compound & symmetry & case & theory & remark & work function Φ [eV] & observed \\
\hline
monoclinic ruthenium cobalt silicide (RuCoSi$_{2}$) & P2$_{1}$ & (100) face, 13.8 Å thick film & DFT (LDA) & - & 4.60 & - \\
trigonal titanium tantalum aluminum carbide (TiTaAlC) & P$\bar{3}$m1 & (11$\bar{2}$0) face, 6.2 Å thick film & DFT-PBE & - & 3.57 & - \\
orthorhombic Hf$_{2}$ZrCN$_{2}$(010) slab & Imm2 & 6.9 Å thick film & WC & - & 2.50 & - \\
intermetallic CaMg & - & film with its surfaces parallel to the (11$\bar{2}$0) planes, film thickness ~7 Å, {110}-oriented with respect to the parent cubic axes & DFT-PBE & - & 2.63 & - \\
tetragonal intermetallic CoAl$_{3}$(110) slab & P4/mmm & 3.9 Å thick film & DFT-PBEsol & - & 4.42 & - \\
tantalum niobium sulfide (Ta$_{3}$NbS$_{8}$) & - & Se incorporated on the S sublattice (SeS) (next to 1 Nb and 2 Ta) in a sheet, on 1 of 24 sublattice sites & DFT-r2SCAN & - & 6.05 & - \\
millerite (NiS) & R3m & (11$\bar{2}$0) face, 18.8 Å thick film & DFT (LDA) & - & 5.22 & - \\
epsilon-TaN(10$\bar{1}$0) slab & P$\bar{6}$2m & 7.5 Å thick film & DFT-PBE & - & 4.29 & TaN (phase not stated): work function 4.3 eV (film, approximate, gate metal) \\
tetragonal intermetallic Ni$_{3}$Fe(100) slab & I4/mmm & 7.0 Å thick film & DFT-PBEsol & - & 4.81 & - \\
B33 ZrNi(001) slab & - & 10.2 Å thick film & DFT-PBE & - & 3.86 & - \\
orthorhombic intermetallic Ta$_{2}$WMo$_{2}$(010) slab & Fmmm & 4.6 Å thick film & DFT-PBE & - & 4.78 & - \\
gray antimony (Sb) & - & (0001) face, 11.0 Å thick film & DFT-PBE & doubtful & 4.40 & Sb (R-3m): work function 4.55 eV (polycrystal, preferred literature value) \\
cubic intermetallic Co$_{2}$FeAl(110) slab & Fm$\bar{3}$m & 6.0 Å thick film & DFT-PBE & - & 4.50 & - \\
Ta2W2Mo & Fmm2 & (010) surface, 4.6 Å film & DFT-r2SCAN & - & 4.69 & - \\
TiFe & - & (110) film, about 8 Å thick, with Os for the outermost Fe & DFT-r2SCAN & - & 4.91 & - \\
cubic platinum nickel silicide (PtNiSi) & F$\bar{4}$3m & (110) face, 9.7 Å thick film & DFT-PBEsol & - & 5.13 & - \\
FeSi-type AuBe(001) slab & - & 4.7 Å thick film & DFT-PBE & - & 4.87 & - \\
monoclinic Ni$_{2}$GeSi(010) slab & P2$_{1}$/m & 3.4 Å thick film & DFT-PBEsol & - & 4.59 & - \\
tetrataenite (NiFe) & - & (110) face, 8.7 Å thick film & DFT-PBEsol & - & 4.72 & - \\
L11 NiCu(11$\bar{2}$0) slab & - & 7.4 Å thick film & DFT-PBEsol & - & 4.54 & - \\
W2Ga5 & P4/mbm & (100) surface, 9.1 Å film & DFT-PBE & - & 4.41 & - \\
Ti & P6/mmm & (11-20) surface, 11.4 Å film & DFT-PBE & - & 4.37 & Ti (P63/mmc): work function 4.14 eV (mean of literature values, contact potential) \\
WHfO4 & Pmn21 & (100) surface, 7.6 Å film & DFT-PBE & - & 2.90 & - \\
nickel silicide (NiSi$_{2}$) & - & film with its surfaces parallel to the (111) planes, ca. 12 Å thick, outermost silicon exchanged for copper & revPBE & - & 3.69 & - \\
collapsed tetragonal CaFe$_{2}$As$_{2}$(101) slab & - & 11.0 Å thick film & DFT-PBEsol & doubtful & 4.63 & CaFe2As2 (122-type iron arsenide, I4/mmm): work function 2.7 eV ((001) face, photoemission spectroscopy) \\
monoclinic magnesium zinc oxide (MgZn$_{4}$O$_{5}$) & C2/m & (100) face, 8.7 Å thick film & DFT-r2SCAN & - & 4.91 & - \\
RhSn & P213 & (001) surface, 5.1 Å film & DFT-r2SCAN & - & 4.41 & - \\
hcp Ru(0001) slab & P6$_{3}$/mmc & 8.5 Å thick film & DFT-r2SCAN & - & 4.99 & work function 5.4 eV ((0001) face) \\
PbO-type FeTe & - & two-dimensional structure, 2 layers thick & DFT-PBE & - & 4.22 & FeTe (P4/nmm): work function 4.43 eV (film, 10 layers, (001) face, UPS) \\
TiGeSi & P21/c & (010) surface, 4.9 Å film & DFT-PBE & - & 3.78 & - \\
Ag3Au & - & (111) film, about 7 Å thick, with Mg for the outermost Ag & DFT-PBE & - & 4.00 & - \\
strontium tin phosphide (SrSnP) & - & film with its surfaces parallel to the (100) planes, thickness: approx. 9 Å, indexing: ordered cell, substitution: Bi for outermost Sn & DFT-PBE & - & 3.65 & - \\